Ag3Ge in Pmmn; r²SCAN; atomic volume: 17 Å3/atom
Sn6Ag5Au in P-3m1; PBEsol; E_f: -0.1 eV/atom
IrTeF in P3m1; SCAN+rVV10; reciprocal of the direction-averaged inverse hole effective mass: 0.394 m0
ordered AlP0.625As0.375 in Pm; PBEsol; frequency of the lowest Γ-point optical mode (negative values denote imaginary frequencies): 79.10 cm-1
Sb2S7 in P-1, (001) biaxial strain, ε_∥ = -3%, ε_⊥ = 0; PBE0; computed energy band gap: 2.6 eV
Fe7Sc4P2 in Pbam; PBE; unit cell dimension a: 6.615 angstrom; b-axis length: 16.31 angstrom; c-axis length: 3.407 angstrom
Ga3Se2S in P3m1; DD-RSH-CAM; computed direct band gap: 2.215 eV
CoHfGe in Pnma, (001)-plane biaxial strain: +2.4%; MACE-MPA-0 (machine-learned potential); strain energy per atom: 12.89 meV/atom; average in-plane stress (tensile positive): 5.496 GPa
Ni4SnSb in P4mm; PBEsol; atomic volume: 14 Å3/atom
ZnCu2GeTe4 in Ama2, +1.5% [010] uniaxial strain; r²SCAN; longest Zn bond length in the first coordination shell: 2.661 angstrom; ⟨ε_⊥⟩: -0.423 %
Cr2LaSi2 in I4/mmm, +1.6% [110] uniaxial strain; r²SCAN; net spin moment: 0.0 μB/atom
Cd3PbS3Se in R3m; PBEsol; reciprocal of the direction-averaged inverse hole effective mass: 0.400 m0
IrSrBa2S6 in Fm-3m; r2SCAN+SOC (remark: doubtful: a missing or small moment may come from starting with too little spin, or none); electronic DOS in a window of about ±0.2 eV centered on the Fermi energy: 1.145 states/eV per atom
Mo5Ta3 in P4/mmm; HSE06; computed energy band gap: 0.0 eV
NbWCu2Al4 in C2; r²SCAN; ⟨d⟩ from the W site to its 12 NNs: 2.743 angstrom
Zn4Sr3Si2 in C2/m, (001) biaxial strain, ε_∥ = +2.25%, ε_⊥ = 0; LDA; electronic DOS in a window of about ±0.2 eV centered on the Fermi energy: 0.408 states/eV per atom; strain energy per atom: 9.591 meV/atom; average in-plane stress (tensile positive): 2.883 GPa
Bi3SbSeTe5 in R3m, pressure: 2 GPa; MACE-MPA-0+D3(BJ) (machine-learned potential); atomic volume: 31 Å3/atom
InAl2GaP3As in Pm; HSE06; computed energy band gap: 2.1 eV
SnIrMnHf in F-43m; PBEsol; ν_H: 0.291; isotropic aggregate V_P: 4.949 km s⁻¹; polycrystalline transverse sound velocity: 2.687 km s⁻¹; θ_D from the mean sound velocity: 356.1 K
Ir6AgPt in P4/mmm; PBEsol; B_0: 327 GPa
C4H20B4Cl2N2O6 in P-1, pressure: 3 GPa; HSE06+D3(BJ) (remark: doubtful); electron band mass: 8.97 m0
InAlWO6 in P-31c; LDA; electron band mass: 0.92 m0
Be4CsAs3 in P4/mmm, -1.5% [001] uniaxial strain; PBEsol+D3; computed direct band gap: 0.557 eV
AgAl in Cmmm; r²SCAN; spectral reflectance at 589 nm: 61.48 %; real part of the complex refractive index at 589 nm: 2.295; absorption index k at 589 nm: 3.602; real part of the complex refractive index at 193 nm: 0.722; absorption index k at 193 nm: 1.480
PdPt2IrSi4 in Pm, -0.8% [001] uniaxial strain; PBEsol; unit cell dimension a: 5.495 angstrom; b-axis length: 3.575 angstrom; c-axis length: 5.925 angstrom; ρ: 11.43 g/cm³; average nearest-neighbor distance: 2.408 angstrom; smallest first-neighbour distance of iridium: 2.399 angstrom
silver niobate in C2/m; PBEsol (remark: doubtful); b-axis length: 8.378 angstrom
Sn4HfS4Se6 in P3m1, on the lattice of Sn4GeS4Se6; r²SCAN; electron band mass: 0.44 m0
stannite SnHgCu2Te4; r²SCAN; atomic volume: 30 Å3/atom
Pd6RuMn2 in Fmmm; PBEsol+DMFT; maximum dynamically screened moment of a d shell in the paramagnetic state: 3.790 Bohr magnetons; max. instantaneous d moment: 3.917 Bohr magnetons
NiAs-type chromium monotelluride in P63/mmc; MACE-MPA-0 (machine-learned potential); atomic volume: 23 Å3/atom [expt.: volume 21.31 Å³/atom (diffraction)]
NbFeF6 in Fm-3m, spin polarization neglected; PBEsol; atomic volume: 15 Å3/atom [expt.: NbFeF6 (R-3): volume 14.92 Å³/atom (diffraction)]
SnMgSi2O7 in C2; PBEsol; atomic volume: 11 Å3/atom